Calculated properties

formula & symmetry & system & theory & remark & result & experiment \\
\hline
monoclinic GeSiN2O(0 1 0) slab & Cm & d_slab = 7.5 Å & PBE+D3(BJ) & - & electron affinity 5.0 eV & - \\
hexagonal TiTaSi2 & P-6m2 & - & vdW-DF-cx & doubtful: it includes the strain energy of another functional's geometry & energy of formation -0.4 eV per atom & - \\
fcc palladium & - & substitutional Ag dopant, 1 out of 27 & r2SCAN meta-GGA & - & density of states within about 0.4 eV of the Fermi level 1.680 states/eV per atom & - \\
orthorhombic PtNiSi2(0 1 0) slab & Pmc21 & d_slab = 5.9 Å & DFT (PBEsol) & doubtful: it includes the strain energy of another functional's geometry & surface energy 2.4 J/m² & - \\
MoCo & - & slab cut parallel to the (101) plane, slab thickness ca. 8 Å, Miller indices {111} in the underlying cubic lattice, Ni substitution at the outermost Co positions & r2SCAN+SOC & - & work function 4.9 eV & - \\
TiIrO4 & Cmmm & neutral Ti vacancy, 24-atom cell & r2SCAN meta-GGA & - & density of states within about 0.4 eV of the Fermi level 0.506 states/eV per atom & - \\
rhombohedral CdZnS2 & R3m & - & HSE06@PBE & - & calculated smallest direct gap 2.371 eV & - \\
rhombohedral VGe2As & R3m & nanosheet, 1-layer slab & DFT-LDA & - & cleavage energy 0.7 J/m² & - \\
Ge3Si2C & Cm & As substituting for Ge (next to 1 C), 1 in 18 & GFN1-xTB (tight binding) & - & density of states within about 0.4 eV of the Fermi level 0.106 states/eV per atom & - \\
monoclinic InAl3As4(0 1 0) slab & Cm & d_slab = 10.2 Å & DFT (PBE) & doubtful: it includes the strain energy of another functional's geometry & surface energy 0.6 J/m² & - \\
monoclinic titanium(IV) oxide & C2 & N incorporated on the O sublattice (site 3 of 5), 1 out of 16 & DFT (PBEsol) & - & substitution energy 5.4 eV & - \\
orthorhombic Cd2Zn2SeTe3 & Pmm2 & - & WC & - & volume 30 Å³ per atom & - \\
orthorhombic In2AlAs2Sb(1 0 0) slab & Imm2 & d_slab = 6.5 Å & RPBE & - & electron affinity 4.4 eV & - \\
CaPtGa & Pnma & (010) surface, 8.8 Å film & r2SCAN+rVV10+SOC & doubtful: it includes the strain energy of another functional's geometry & surface energy 1.3 J/m² & - \\
rhombohedral Cd2SSe(11-20) slab & R3m & d_slab = 6.4 Å & DFT (PBEsol) & - & ionization potential 5.7 eV & - \\
SnSi7 & P-43m & neutral Sn vacancy, 32-atom cell & r2SCAN meta-GGA & - & mean outward shift of the defect site's first shell of neighbours -0.238 Å; largest shift of a host atom 0.238 Å & - \\
cuprite (red copper oxide) & - & - & DFT (PBE) & - & lattice constant a 4.308 Å & a = 4.27 Å (cuprite, 299 K) \\
strontium disilicide & - & slab cut parallel to the (001) plane, ≈8 Å thick, Si → Pb substitution at the outermost Si sites & DFT-LDA & - & work function 3.9 eV & - \\
WMoS3Se & Cm & - & PBE+D3(BJ) & - & volume 18 Å³ per atom & - \\
zinc-blende boron monophosphide(1 1 0) slab & F-43m & d_slab = 8.0 Å & WC & - & ionization potential 5.7 eV & - \\
Cs3BrI2 & P4/mmm & (110) surface, 12.5 Å film & DFT (PBEsol) & - & surface energy 0.1 J/m² & - \\
tetragonal YB2C2 & P4/mbm & - & DFT (PBEsol) & - & lattice constant a 5.327 Å; lattice constant c 3.494 Å & a = 5.351, c = 3.561 Å (powder X-ray diffraction) \\
orthorhombic GaAlNP & Pmc21 & - & DFT (PBE) & - & volume 15 Å³ per atom & - \\
cubic BaSrZrNbO6 & F-43m & neutral Sr antisite on the Ba site, pure-element reservoirs, 40-atom supercell & LAK & doubtful: it includes the strain energy of another functional's geometry & defect formation energy 0.0 eV & - \\
trigonal elemental sulfur & P3121 & - & PBE0@PBE & - & calculated widest gap near the Fermi level 4.338 eV; calculated gap between filled and empty levels 4.338 eV & S (native sulfur, Fddd): band gap = 2.6 eV (approximate) \\
rhombohedral PbCdSeTe & R3m & - & PET-OMat-S (machine-learned potential) & - & energy of formation -0.4 eV per atom & - \\
Be4CuCd & F-43m & neutral Cu vacancy, 24-atom cell & r2SCAN meta-GGA & doubtful & density of states within about 0.4 eV of the Fermi level 0.141 states/eV per atom & - \\
zinc-blende SiSn & - & - & DFT (PBE) & - & volume 28 Å³ per atom & - \\
tetragonal scheelite bismuth vanadium tetraoxide & - & Hf incorporated on the Bi sublattice, 1 out of 4 & r2SCAN+rVV10 & - & substitution energy -5.6 eV & - \\
lead monosulfide & - & nanosheet & HSE06 hybrid DFT & - & ionization potential 4.7 eV & - \\
β-tungsten diphosphide(0 1 0) slab & - & d_slab = 11.1 Å & DFT (PBE) & - & work function 4.9 eV & - \\
ilmenite-type zinc metatitanate(0001) slab & - & d_slab = 18.4 Å & PBE+U & - & ionization potential 6.1 eV & - \\